DFT results

Formula & Space group & Case & measured & Theory & Remark & Result \\
\hline
Li$_2$O (lithium oxide) & No. 136 & - & Li2O (fluorite type, Fm-3m): formation enthalpy -2.058 eV/atom (298 K) & HSE & doubtful: it includes the strain energy of another functional's geometry & formation energy per atom -1.9 eV/atom \\
Ru$_6$BSi$_2$ & No. 189 & - & - & PET-OMat-S (machine-learned potential) & without LO-TO splitting & highest optical phonon frequency at Γ 631 cm⁻¹ \\
gold copper lead telluride (Au$_2$CuPbTe$_4$) & No. 121 & - & - & HSE & - & electronic density of states near the Fermi level (within about 0.2 eV) 0.389 states/eV per atom \\
barium aluminum niobium oxide (BaAl$_2$NbO$_6$) & No. 121 & - & - & GGA-PBEsol & - & average volume per atom 11 Å³/atom \\
Ag-Pd-Al compound Ag$_5$PdAl$_9$ & No. 146 & +3.6% biaxial strain in the (10-10) plane, other dimensions held & - & r2SCAN+D3(BJ)-ATM & - & theoretical electronic band gap 0.0 eV \\
Ge$_2$SnSSe$_2$ & No. 164 & - & - & PET-MAD-S 1.6 (machine-learned potential) & - & wavenumber of the lowest-lying optical phonon at the Brillouin zone centre (negative if imaginary) -103.0 cm⁻¹ \\
Re1 S7 Te1 W3 & #156 & - & - & SOGGA & - & electronic density of states near the Fermi level (within about 0.4 eV) 0.322 states/eV per atom \\
indium gallium aluminum arsenide (InGa$_2$Al$_3$As$_6$) & No. 156 & - & - & GGA-PBEsol & - & G$_{VRH}$ 36.68 GPa; polycrystalline Young's modulus (Hill) 93.24 GPa; second-order elastic constant C$_{11}$ 121.1 GPa; second-order elastic constant C$_{12}$ 46.30 GPa; second-order elastic constant C$_{13}$ 32.93 GPa \\
Pd6NiSn & P4/mmm & - & - & PET-OMat-S (machine-learned potential) & - & formation energy per atom -0.2 eV/atom \\
B2 NiMn & Pm-3m & -2% uniaxial strain along [001] & - & WC & - & magnetic moment per atom 2.1 μ_B/atom \\
titanium vanadium indium carbide (TiVInC) & No. 186 & - & - & GGA-PBEsol & - & wavenumber of the lowest-lying optical phonon at the Brillouin zone centre (negative if imaginary) 67.51 cm⁻¹ \\
Cu$_4$CdHgSn$_2$Te$_8$ & No. 38 & at 4 GPa & - & SCAN0 & - & theoretical electronic band gap 1.2 eV \\
Be$_2$HgZnTeSe$_3$ & No. 8 & -1.6% biaxial strain in the (001) plane & - & HSE & - & theoretical electronic band gap 1.5 eV \\
Ti-Co-Al compound Ti$_3$Co$_5$Al$_4$ & No. 25 & - & - & GGA-PBEsol & - & average volume per atom 13 Å³/atom \\
PtCo2PdNi4 & Pmmm & +0.5% uniaxial strain along [100] & - & EAM (force field) & - & average volume per atom 12 Å³/atom \\
cadmium tin oxide (Cd$_2$SnO$_3$) & No. 164 & - & - & r²SCAN & - & average volume per atom 14 Å³/atom \\
LiNbO3-type magnesium titanate & - & - & MgTiO3 (R-3): Debye temperature 687 K (from elastic constants, from the density and sound velocities measured by Liebermann); MgTiO3 (ilmenite structure, R-3): longitudinal speed of sound 8.38 km/s (polycrystal), transverse speed of sound 4.49 km/s (polycrystal) & rigid-ion Morse (force field) & - & second-order elastic constant C$_{44}$ 97.96 GPa; Poisson's ratio (Voigt–Reuss–Hill average) 0.274; polycrystalline longitudinal elastic wave velocity v$_l$ 9.266 km/s; transverse wave speed c$_T$ in a polycrystalline solid 5.170 km/s; elastic-constant Debye temperature T$_D$ 788.1 K \\
Nb-Li compound NbLi$_7$ & No. 225 & - & - & HSE & - & formation energy per atom 0.5 eV/atom \\
lead molybdenum oxide (Pb$_3$MoO$_6$) & No. 12 & -3% biaxial strain in the (001) plane & - & WC & - & electron effective mass m* 0.64 m0 \\
Ag$_2$SnS$_2$Te & No. 36 & - & - & r²SCAN & - & formation energy per atom -0.3 eV/atom \\
PtCu6Al7 & P2/m & - & - & r²SCAN & doubtful & G$_{VRH}$ 31.67 GPa; polycrystalline Young's modulus (Hill) 88.32 GPa; Poisson's ratio (Voigt–Reuss–Hill average) 0.395; polycrystalline longitudinal elastic wave velocity v$_l$ 5.137 km/s; transverse wave speed c$_T$ in a polycrystalline solid 2.144 km/s; elastic-constant Debye temperature T$_D$ 305.7 K \\
SbSe$_2$ & No. 12 & +2% biaxial strain in the (001) plane & - & PET-OMAD-S+D3(BJ) (machine-learned potential) & - & average volume per atom 25 Å³/atom \\
Fe-Co-Pt-Ni compound FeCo$_2$Pt$_5$Ni$_2$ & No. 10 & - & - & optB86b-vdW & doubtful: it includes the strain energy of another functional's geometry & formation energy per atom -0.1 eV/atom \\
Co-Pd-Pt compound Co$_4$PdPt$_3$ & No. 8 & +2.25% shear strain between [100] and [010] & - & GGA-PBEsol & - & electronic density of states near the Fermi level (within about 0.2 eV) 0.950 states/eV per atom; DOS spin polarization near E$_F$ -70.04 %; highest spin magnetic moment among all atomic sites 1.902 μ_B; shearing stress (τ) 1.860 GPa \\
C$_2$H$_4$N$_2$Te$_2$ & No. 14 & - & - & r2SCAN+D3(BJ) & - & average volume per atom 16 Å³/atom \\
Ni-Au-Ga-Bi compound NiAu$_5$Ga$_2$Bi$_2$ & No. 156 & - & - & PET-OMat-S (machine-learned potential) & doubtful: it relaxed to a cell whose proportions differ from the given one's by over 8% & average volume per atom 22 Å³/atom \\
Zr4PSe5 & C2/m & - & - & PET-OMat-S (machine-learned potential) & - & wavenumber of the lowest-lying optical phonon at the Brillouin zone centre (negative if imaginary) 68.44 cm⁻¹ \\
Hf-Zr-Ti-Sn compound Hf$_2$ZrTi$_3$Sn$_3$ & No. 38 & - & - & r2SCAN+SOC & - & average volume per atom 21 Å³/atom \\
Pt2CuAl & P4/mmm & - & - & r²SCAN & - & average volume per atom 14 Å³/atom \\
Ag2Cu3CoSn2 & Pm & - & - & r²SCAN & - & minimum distance from Ag to its nearest neighbors 2.653 Å; longest Ag–neighbour distance in the first coordination sphere 3.156 Å \\
Nb2Mo3Se10 & Cm & at 3 GPa & - & BEEF-vdW & - & theoretical electronic band gap 0.0 eV \\
ordered Cd$_{0.25}$Zn$_{0.75}$O & No. 8 & - & - & GGA-PBEsol & - & formation energy per atom -1.3 eV/atom \\